double perovskite Ca₂CoWO₆, ferromagnetic (001) planes stacked antiferromagnetically
functional: GGA-PBEsol
volume: 11.4 Å³/atom
lab value: Ca2CoWO6 (P21/c): volume 11.67 Å³/atom (diffraction)